First-principles data

| Compound | Symmetry | System | Method | Result | expt. |
|---|---|---|---|---|---|
| BiLuO3 | Pnma | - | a fit to the RPA's screening (on r²SCAN's bands) | inverse screening radius 1.38 Å⁻¹ | - |
| Co3Sc2F15 | P2/m | - | r²SCAN+U | net magnetic moment μ 0.00 Bohr magnetons per atom | - |
| SnTh2 | P63/mmc | - | r2SCAN meta-GGA | modulus of rigidity (G) 38 GPa; Young's modulus 98 GPa | - |
| anti-Ruddlesden-Popper Ca4OSb2 | I4/mmm | - | GGA-PBE | net magnetic moment μ 0.00 Bohr magnetons per atom | - |
| CdSiAs2 | C222 | - | r2SCAN meta-GGA | net magnetic moment μ 0.00 Bohr magnetons per atom | - |
| MnO6P2 | I4122 | - | GGA-PBE | density 1.30 g/cm^3; energy above the convex hull of competing phases 40 meV atom⁻¹; cohesion energy 5.25 eV/atom | MnO6P2 (amorphous): density = 2.92 g/cm³ (melt-quenched glass) |
| Au3Pt2Sr | P6/mmm | - | r2SCAN meta-GGA | density 14.62 g/cm^3; energy above the convex hull of competing phases 65 meV atom⁻¹; cohesion energy 4.38 eV/atom; DOS at the Fermi level 0.37 per eV per atom | - |
| Ge2O6Si | C2 | - | DD-r²SCANH with spin-orbit coupling | computed band gap 8.39 eV | - |
| trigonal H6K2Si | - | - | PET-MAD, harmonic (on a structure that the potential relaxed and DFT didn't) | frequency of the softest zone-centre optic mode with a machine-learning interatomic potential (negative when imaginary) 124 1/cm; highest Γ-point phonon frequency without LO-TO splitting (machine-learning potential) 1845 1/cm; MLIP-predicted frequency of the softest cell-doubling mode (negative for an unstable mode) 94 1/cm; frequency of the most unstable phonon mode with a machine-learned interatomic potential (negative, or 0 if all modes are stable) 0 1/cm; MLIP maximum phonon frequency 1845 1/cm; average vibrational frequency calculated with a machine-learned force field 802 1/cm | H6K2Si (Fm-3m): highest zone-centre phonon = 1739 cm⁻¹ (powder, Raman) |
| Al2P4SiZn | Pc | - | r2SCAN meta-GGA | density 2.86 g/cm^3; energy above the convex hull of competing phases 17 meV atom⁻¹; cohesion energy 3.92 eV/atom | - |
| O6Sr3W | R-3 | - | r2SCAN meta-GGA | net magnetic moment μ 0.00 Bohr magnetons per atom | - |
| zinc-blende CdTe | F-43m | temperature: 300 | Boltzmann equation in r²SCAN | Tr(κL)/3 at 300 K from DFT (r2SCAN) and the Boltzmann transport equation 6.09 W/(m K); worst-direction phonon thermal conductivity kph at 300 K (Boltzmann transport, r2SCAN) 6.09 W/(m K); κL,max/κL,min at 300 K (r2SCAN, BTE) 1.00; mean fractional phonon linewidth at T = 300 K from r²SCAN Boltzmann transport calculations 2.7 %; wave-like tunneling fraction of the lattice thermal conductivity at 300 K from the Boltzmann transport equation with r2SCAN 2 % | thermal conductivity = 6.28 W/(m K) (lattice part) |
| eskolaite (Cr2O3) | - | double counting: following, kelvin: 600 | PBEsol+DMFT at 600 K | magnetic-ion contribution to the states at the poorer edge of that gap 82 % | - |
| Cs2S4SiZn | C2 | - | PBEsol, fully quasi-harmonic | direction-averaged CLTE (PBEsol, full QHA, T = 300 K) 57.8 ×10⁻⁶ K⁻¹ | - |
| AuCl4In | P21/c | - | r2SCAN meta-GGA | net magnetic moment μ 0.00 Bohr magnetons per atom | - |
| MnCrSe2Br | Pnma | - | r2SCAN meta-GGA | E_f -0.92 eV/atom | - |
| AcCs2I6Na | P21/c | - | r²SCAN+rVV10 | cell volume per atom 47.4 Å^3/atom | - |
| BiKO2 | C2/c | - | GGA-PBE | net magnetic moment μ 0.00 Bohr magnetons per atom | - |
| GdPd6Tl | Fm-3m | - | r2SCAN meta-GGA | E_f -0.53 eV/atom | - |
| FeO6PdSn2 | Cmmm | - | r²SCAN+U | net magnetic moment μ 0.00 Bohr magnetons per atom | - |
| CrCsF6Pd | I-4m2 | - | GGA-PBE | maximum atomic magnetic moment μ_max 2.07 μ_B; saturation magnetic polarisation Js 0.00 T; magnitude of the spin polarisation P at the Fermi energy 0.0 % | - |
| ScTiC2 | P63/mmc | - | r2SCAN meta-GGA | net magnetic moment μ 0.00 Bohr magnetons per atom | - |
| SrAgAs | P63/mmc | - | r²SCAN+rVV10 | cell volume per atom 24.4 Å^3/atom | volume = 24.55 Å³/atom (diffraction) |
| O2Pb | P-62c | - | GGA-PBE | density 8.80 g/cm^3; energy above the convex hull of competing phases 144 meV atom⁻¹; cohesion energy 3.71 eV/atom | O2Pb (P42/mnm): cohesive energy = 3.34 eV per atom (heats of formation); O2Pb (plattnerite, P42/mnm): density = 9.375 g/cm³ (given as specific gravity) |